{"formula": "monoclinic gallium oxide", "case": "pair made of Zn substituting for Ga and a H interstitial, charge 0, on the Ga site with 4 O at 1.84 to 1.87 Å, atom: Zn with 4 O at 1.87 to 2.05 Å, part of the defect", "xc": "HSE06 ΔSCF on r2SCAN geometries", "remark": "such values missed their lab check, which had only other elements", "core-level Zn 2p binding-energy shift (relative to Zn on Ga's site at charge -1) [eV]": 0.82}
{"formula": "amorphous indium zinc oxide with an atomic In:Zn ratio of 2:1", "case": "O atom (bonded to 4 In; 2.97 Å from the defect) at interstitial H (charge -1; as H on metal; nearest metals In at 1.8 Å, In at 2.1 Å, In at 2.7 Å, Zn at 3.1 Å and Zn at 3.4 Å)", "xc": "HSE06 on r2SCAN geometries", "remark": "such values missed their lab check; a learned potential made the glass; usually not the lowest form at this charge", "quadrupole coupling C_Q of ¹⁷O [MHz]": -1.96}
{"formula": "non-crystalline In–Ga–Zn oxide with [In]:[Ga]:[Zn] = 2:1:1", "case": "In atom (bonded to 6 O; 3.97 Å from the defect) at an O vacancy (charge +2; the missing O was bonded to 2 Ga and 1 Zn; nearest metals Zn at 2.0 Å, Ga at 2.2 Å, Ga at 2.3 Å, Ga at 2.5 Å and Ga at 3.3 Å)", "xc": "HSE06 on r2SCAN geometries", "remark": "such values missed their lab check, which had only other elements; a learned potential made the glass", "quadrupole coupling C_Q of ¹¹⁵In [MHz]": 217}
{"formula": "clean Si(001)-2x1", "case": "reaction SiH2Cl2(g) → SiHCl2* + H* (dissociative adsorption; SiHCl2 goes to the Ge atom and H to the Si atom) at the two atoms of one dimer (bare Si and bare Ge), 2.36 nm² cell", "xc": "transition-state theory on r2SCAN+rVV10", "remark": "this method missed its lab check on barriers", "log10 of the rate constant of crossing the barrier in s⁻¹ (from the adsorbed state, 800 °C)": 10.4, "log10 of the rate constant of crossing the barrier in s⁻¹ (from the adsorbed state, 1000 °C)": 10.6}
{"formula": "bare Mo(110)", "case": "reaction triazole → C2H3N3* (with its ring open; triazole = 1,2,4-triazole), 1.12 nm² cell", "xc": "r2SCAN+rVV10", "remark": "this method missed its lab check on barriers", "activation barrier (from the adsorbed state) [eV]": 0.38, "transition-state energy (relative to the separated reactants) [eV]": -2.01}
{"formula": "cubic Ag2 Cd1 Mg1", "sg": "Fm-3m, cubic", "case": "r2SCAN structure", "xc": "LAK + Boltzmann transport with a constant mean free path", "remark": "the same calculation in r2SCAN missed its lab check", "ordinary weak-field Hall coefficient at 295 K (negative if electron-like) [×10⁻¹⁰ m³/C]": 0.608}
{"formula": "diamond (carbon)", "case": "pair made of interstitial C and a H interstitial, charge +1, Cs symmetry, local vibrational mode: the highest of 6 found about its light atoms, mainly a stretch of C-H", "xc": "RPBE at r2SCAN's lattice", "harmonic wavenumber [cm-1]": 3712}
{"formula": "non-crystalline In–Ga–Zn oxide with [In]:[Ga]:[Zn] = 1:3:2", "case": "O atom (bonded to 1 In, 1 Ga and 1 Zn at 1.84 to 2.09 Å), defect-free, quenched sample 4", "xc": "r2SCAN with semicore states", "remark": "such values missed their lab check; a learned potential made the glass", "quadrupole coupling C_Q of ¹⁷O [MHz]": 4.94}
{"formula": "the reaction BO* → B* + O* on Si-terminated tetragonal WSi2(112)", "xc": "harmonic transition-state theory on RPBE//rev-vdW-DF2", "remark": "an adsorbed atom has sunk below the surface; the surface itself rearranges; a lower path, on which other bonds change too, may exist; the barrier may be too low, as DFT didn't follow the whole path", "log10 of the backward rate constant in s⁻¹ (300 °C, per site at unit coverages)": 1.0}
{"formula": "SiO2 on the polar faces of 4H-SiC (model 4)", "case": "C atom (bonded to 3 Si at 1.78 to 1.79 Å; 2.1 Å from the defect's centre; 3.1 Å into the 4H-SiC from the interface at the C face (000-1) of 4H-SiC) at a Si vacancy (charge -3; spin moment 1 μB; 3.9 Å into the 4H-SiC from the interface at the C face (000-1) of 4H-SiC) in a stack", "xc": "PBEsol ΔSCF on HSE06 geometries", "remark": "atoms' shifts narrowly missed their lab check; one small model of the interface", "initial-state part of the C 1s shift (relative to the mean line inside the 4H-SiC without the defect) [eV]": -2.34, "final-state (screening) part of the C 1s shift (relative to the mean line inside the 4H-SiC without the defect) [eV]": -0.32}
{"formula": "amorphous oxide of indium, aluminum and zinc, metal atomic ratio 1:1:1", "xc": "DD-PBE0", "remark": "a learned potential made the glass; not checked against measurements; larger cells give narrower gaps", "calculated gap with tail states [eV]": 4.04}
{"formula": "stepped 4H-SiC(000-1) surface with bilayer steps, H-terminated except at the reaction site", "case": "reaction SiCl2(g) → SiCl2* (addition to dangling bonds; the Si atom bridges the two sites) at an atom of a step's edge and the lower terrace's nearest (bare Si and bare C), 2.62 nm² cell", "xc": "r2SCAN+rVV10", "remark": "one of the step's bonds has already formed", "zero-point correction to the adsorption energy before reaction [eV]": 0.05}
{"formula": "w-aluminum nitride", "case": "Y substituting for Al, in its lowest form at each charge", "xc": "DFT-HSE06", "remark": "not checked against measurements", "lowest principal value of the elastic dipole (positive if it expands the crystal) (charge +1, Fermi level at the valence band top) [eV]": 14.0, "middle principal value of the elastic dipole (positive if it expands the crystal) (charge +1, Fermi level at the valence band top) [eV]": 15.1, "highest principal value of the elastic dipole (positive if it expands the crystal) (charge +1, Fermi level at the valence band top) [eV]": 19.0}
{"formula": "wet-etch step in which aqueous HF2⁻ breaks the Si-O bond of the SiO2 cluster model Si(OH)3-OSi(OH)3", "case": "4 further explicit waters, etchant at 1 mol/L, an alternative to the lowest path found, associative path", "xc": "PBE0-D3(BJ)/SMD//B3LYP-D4", "remark": "this method missed its lab check", "Gibbs energy barrier at 25 °C (largest rise from the reactants or any minimum reached first) [kJ/mol]": 49.0}
{"formula": "gaseous AlH2F⁻", "case": "doublet, anion of: fluorodihydridoaluminium", "xc": "ωB97X-D3(BJ)", "Al-H distance (center to ligand) [Å]": 1.636, "Al-F distance [Å]": 1.726, "F-Al-H angle [degrees]": 109, "H-Al-H angle [degrees]": 112}
{"formula": "the reaction Mo((CH3)3CNH)(NH3)* → Mo(NH3)* + (CH3)3CNH* on Mo/N-terminated β-Mo2N(001)", "xc": "optB88-vdW//rev-vdW-DF2", "remark": "this method puts whole depositions too far uphill", "reaction energy (each species adsorbed separately) [eV]": 0.34}
{"formula": "single Br_Al defect 1.1 Å beneath the Al-terminated Al3Ti(110) surface", "case": "Br relaxes off the site", "xc": "rev-vdW-DF2", "height of Br above the clean surface's top atoms [Å]": 0.32, "displacement of Br from the lattice site [Å]": 1.43, "distance from Br to the nearest Al [Å]": 2.82, "distance from Br to the nearest Ti [Å]": 2.97, "Bader charge of Br [e]": -0.86, "largest displacement of a host atom [Å]": 0.29}
{"formula": "formation of HCN* and H* from adsorbed CHNH on (010)-oriented ScSi with Sc/Si surface termination (Miller indices for c < a < b)", "xc": "optB88-vdW//rev-vdW-DF2", "remark": "not checked against measurements", "reaction energy (each species adsorbed separately) [eV]": -0.11}
{"formula": "the reaction Ru(chd)(CO)2* → Ru(chd)(CO)* + CO* on Ru(0001)", "case": "chd: 1,3-cyclohexadiene", "xc": "r2SCAN+rVV10//rev-vdW-DF2", "remark": "the same calculation in rev-vdW-DF2 missed its lab check", "activation barrier from the adsorbed reactant [eV]": 0.42}
{"formula": "inverse perovskite Ti3InC", "xc": "DFT-r2SCAN", "lattice constant a [Å]": 4.232, "experimental value": "a = 4.199 Å (perovskite)"}
{"formula": "zincite (zinc oxide)", "case": "P substituting for O, in its lowest form at each charge", "xc": "DD-r2SCAN", "remark": "not checked against measurements", "lowest principal value of the elastic dipole (positive if it expands the crystal) (charge 0) [eV]": 11.2, "middle principal value of the elastic dipole (positive if it expands the crystal) (charge 0) [eV]": 14.2, "highest principal value of the elastic dipole (positive if it expands the crystal) (charge 0) [eV]": 14.7}
{"formula": "Si2N2O", "sg": "Cmc21", "case": "F on O's site next to a vacancy of Si, charge -1, spin 1, about C1 symmetry, nucleus: N with 2 Si at 1.68 to 1.69 Å, with the most spin", "xc": "DFT-HSE06", "principal ¹⁴N hyperfine value (smallest in size) [MHz]": 6.02, "principal ¹⁴N hyperfine value (middle in size) [MHz]": 6.63, "principal ¹⁴N hyperfine value (largest in size) [MHz]": 62.0, "core-polarization part of the isotropic ¹⁴N hyperfine coupling [MHz]": -18.2}
{"formula": "the reaction cyclo[CH(SiH)CHCHCHCH]* → (Cp)* + SiH* on Si-terminated hexagonal MoSi2(10-11)", "xc": "r2SCAN+rVV10//rev-vdW-DF2", "remark": "the same calculation in rev-vdW-DF2 missed its lab check", "activation barrier from the adsorbed reactant [eV]": 0.88}
{"formula": "antifluorite diiridium phosphide", "xc": "rev-vdW-DF2", "volume [Å³/atom]": 14.4, "experimental value": "volume 14.19 Å³/atom (diffraction)"}